DFT results

Hf₃O₃N₂ [Cmcm] was studied in r2SCAN, where its G-modulus equals 83 GPa and its E-modulus equals 218 GPa.
Ta₂S [Pbcm] was studied in r2SCAN, where its G-modulus equals 78 GPa and its E-modulus equals 202 GPa.
Within r2SCAN+rVV10, wurtzite GaP [P63mc] is found to have a G-modulus of 57 GPa and an E-modulus of 141 GPa. Experimentally, GaP (F-43m) has a shear modulus of 56.5 GPa. Experimentally, GaP (zincblende, F-43m) has a Young's modulus of 142.9 GPa (isotropic polycrystal average).
rock-salt YP was studied in r2SCAN, where its G-modulus equals 64 GPa and its E-modulus equals 156 GPa.
Within r2SCAN+U, DyFeO₃ [Pm3̄m] is found to have a G-modulus of 98 GPa and an E-modulus of 254 GPa.
Ti₂AgC [P6₃/mmc] was studied in r2SCAN, where its G-modulus equals 64 GPa and its E-modulus equals 166 GPa.
Within r2SCAN+rVV10, Ag₂CdGeTe₄ [I4̄] is found to have a G-modulus of 14 GPa and an E-modulus of 37 GPa.
ordered Ge₀.₂₅Si₀.₇₅O₂ [P3₂21] was studied in r2SCAN, where its G-modulus equals 39 GPa and its E-modulus equals 89.9 GPa.
MgHf2N3 [Immm] was studied in r2SCAN, where its G-modulus equals 178 GPa and its E-modulus equals 427 GPa.
Ta₂Ni₃S₈ [Pbam] was studied in r2SCAN, where its G-modulus equals 31 GPa and its E-modulus equals 73 GPa.
Within r2SCAN+rVV10, BaScPd2 [Pmmn] is found to have a G-modulus of 17 GPa and an E-modulus of 46 GPa.
Sb₃TeSe₂ [P3̄m1] was studied in r2SCAN+rVV10, where its G-modulus equals 21 GPa and its E-modulus equals 52 GPa.
LaNi₃Si₂ [P6₃/mmc] was studied in r2SCAN, where its G-modulus equals 44 GPa and its E-modulus equals 120 GPa.
Within r2SCAN, R-Nb₂O₅ is found to have a G-modulus of 55 GPa and an E-modulus of 148 GPa. As measured, Nb2O5 (P2/m) has a shear modulus of 58.5 GPa (polycrystal, 295 K, sonic resonance) and a Young's modulus of 154.5 GPa (polycrystal, 295 K, sonic resonance).
Li₃CaGa₂ [C2/m] was studied in PBEsol, where its G-modulus equals 20 GPa and its E-modulus equals 50 GPa.
Within r2SCAN, Zr3ZnO [Cmcm] is found to have a G-modulus of 81 GPa and an E-modulus of 205 GPa.
andalusite (Al₂SiO₅) was studied in r2SCAN+rVV10, where its G-modulus equals 98 GPa and its E-modulus equals 245 GPa. As measured, it has a shear modulus of 97.7 GPa (andalusite, single crystal, Reuss average from single-crystal constants, Brillouin scattering). As measured, Al2SiO5 (sillimanite, Pnma) has a Young's modulus of 235.9 GPa.
Within r2SCAN+rVV10, ordered AgTe₀.₅S₁.₅ [Cc] is found to have a G-modulus of 12 GPa and an E-modulus of 32 GPa.
Sc2NiSi [P21/m] was studied in r2SCAN+rVV10, where its G-modulus equals 57 GPa and its E-modulus equals 144 GPa.
Within r2SCAN+rVV10, Li3Zn [I4/mmm] is found to have a G-modulus of 11 GPa and an E-modulus of 29 GPa.
ordered Mg₀.₂Zn₀.₈Ag [P4/mmm] was studied in r2SCAN, where its G-modulus equals 30 GPa and its E-modulus equals 81 GPa.
Th₆PtC₄ [Cmcm] was studied in r2SCAN+rVV10, where its G-modulus equals 55 GPa and its E-modulus equals 143 GPa.
Within r2SCAN+rVV10, Rb2ZnSnTe4 [I-42m] is found to have a G-modulus of 13 GPa and an E-modulus of 33 GPa.
Within r2SCAN+D4, TeF₄ [P2₁2₁2₁] is found to have a G-modulus of 10 GPa and an E-modulus of 25 GPa.
Within r2SCAN, GdB [Cmcm] is found to have a G-modulus of 39 GPa and an E-modulus of 97 GPa.
Sb8Te3 [R-3m] was studied in r2SCAN+D4, where its G-modulus equals 22 GPa and its E-modulus equals 55 GPa.
La₂Mo₃O₁₂ [C2/c] was studied in r2SCAN, where its G-modulus equals 29 GPa and its E-modulus equals 75 GPa.
Ti3C2N [P-3m1] was studied in r2SCAN, where its G-modulus equals 212 GPa and its E-modulus equals 507 GPa.
Within r2SCAN, NaIn(CO₃)₂ [R3̄] is found to have a G-modulus of 36 GPa and an E-modulus of 91 GPa.
Cu₆TaNbTe₈ [P4̄m2] was studied in r2SCAN, where its G-modulus equals 23 GPa and its E-modulus equals 57 GPa.
Within r2SCAN, Ag2CdSiTe3S [Cm] is found to have a G-modulus of 15 GPa and an E-modulus of 40 GPa.
GdNbRu₂ [P4/mmm] was studied in r2SCAN, where its G-modulus equals 61 GPa and its E-modulus equals 164 GPa.